Simulation summary

According to optB88-vdW, AgCuV2O4 in P-6m2, No. 187 has a net magnetization of 0.14 μB per atom.
At the HSE06 level, Fe2AlGe in Fm-3m, No. 225 shows a net magnetization of 0.00 μB per atom.
At the r²SCAN level, L12 FePt3 in Pm-3m, No. 221 (+3% axial strain along [110] at fixed cross-section) (remark: not the ground state) shows a net magnetization of 1.20 μB per atom. Experiment gives unstrained Fe0.25Pt0.75 (alloy, Fm-3m) a saturation moment per atom of 0.94 μB (4.2 K, magnetization).
According to PBEsol+SOC, DyMn2O6 in P-31m, No. 162 has a net magnetization of 0.01 μB per atom.
At the mBEEF level, LuCo4Au in F-43m, No. 216 shows a net magnetization of 1.02 μB per atom.
At the HSE06 level, MoRuIrO6 in P3m1, No. 156 (under biaxial strain of -0.5% in the (0001) plane) shows a net magnetization of 0.21 μB per atom.
At the r²SCAN level, LaIrCo2 in R-3m (on the lattice of LaFeCo2) shows a net magnetization of 0.78 μB per atom.
At the HSE06+D3(BJ) level, Ta2NbTiS8 in Pmm2, No. 25 (remark: doubtful: the cell isn't fully relaxed) shows a net magnetization of 0.09 μB per atom.
According to PBEsol+SOC, Sr2PtCo3 in R-3m, No. 166 has a net magnetization of 0.69 μB per atom.
According to RS-DDH, RbFeF6 in R-3m, No. 166 (lattice parameters set to RbRuF6 values) has a net magnetization of 0.38 μB per atom.
At the HSE12 level, PtMn in Pm-3m (remark: not the ground state) shows a net magnetization of 2.40 μB per atom.
According to rVV10, CoSn2I6 in C2/m, No. 12 (lattice parameters set to CoPb2I6 values) has a net magnetization of 0.33 μB per atom.